formula; symmetry; system; theory; remark; result; expt.
ordered In0.25Ga0.5Al0.25P(010); Cm, #8; film thickness 7.9 Å; DFT (PBE); -; ionization energy 5.45 eV; -
PbGe3Te4; Cm, #8; neutral point defect Pb_Te (site 2 of 3), 24-atom simulation cell; SCAN; -; computed gap between filled and empty levels 0.000 eV; -
SrAl4; I4/mmm; Ge substituting for Al (4-fold site), 1 in 20; WC; doubtful: it includes the strain energy of another functional's geometry; substitution energy -0.09 eV; -
ordered Ta0.25Nb0.75N(100); Imm2, #44; film thickness 5.9 Å; DFT (PBEsol); -; density of states within about 0.2 eV of the Fermi level 0.674 states/eV per atom; -
GaAl5Sb6(010); Cm, #8; film thickness 19.8 Å; PBE+D3(BJ); doubtful: it includes the strain energy of another functional's geometry; surface energy 0.81 J/m2; -
SnPbSSe(11-20); R3m, #160; film thickness 10.7 Å; DFT (PBE); -; surface energy 0.29 J/m2; -
Sn3HfS8; R-3m, #166; point defect P_S (next to 3 Sn), 1/32 substitution; optB88-vdW; -; "net spin moment of the cell 1 μB; largest spin moment on one atom 0.508 μB"; -
WMo2Si6; C222; neutral Si vacancy (next to 2 Mo, 5 Si and 3 W), 36-atom cell, from the pure elements; PET-MAD-S 1.6 (machine-learned potential); -; defect formation energy 0.55 eV; -
Cu4YLi; F-43m, #216; neutral point defect Va_Cu, 24-atom supercell, referenced to the pure elements; DFT (PBEsol); -; defect formation energy 1.21 eV; -
Ga3In2Sb5; R3m; neutral Sb vacancy (site 1 of 5), 30-atom cell; DFT (r2SCAN); -; density of states within about 0.4 eV of the Fermi level 0.160 states/eV per atom; -
AgAu4Y; F-43m, #216; point defect Cd_Au, 1/16 substitution; DFT (PBEsol); -; density of states within about 0.4 eV of the Fermi level 0.469 states/eV per atom; -
orthorhombic calcium chloride; Pnnm, #58; -; DFT (PBEsol); doubtful: the cell's symmetry or starting geometry may have kept it from a lower structure; volume 27.7 Å³/atom; volume 28.09 Å³/atom (diffraction)
BeCd4Se2Te3; Cm; (010) surface, 8.6 Å film; MACE-MPA-0 (machine-learned potential); -; surface energy 0.18 J/m2; -
BiAgPCl; R3m, #160; isolated sheet, layer count 1; r2SCAN+D3(BJ); doubtful; ionization energy 4.05 eV; -
SnBeAs2(11-20); R3m, #160; film thickness 6.0 Å; DFT (PBE); -; work function 5.21 eV; -
tetragonal zirconia(100); -; film thickness 5.4 Å; HSE06@PBE; -; computed band gap 4.41 eV; bulk ZrO2 (tetragonal, P42/nmc): band gap 5.8 eV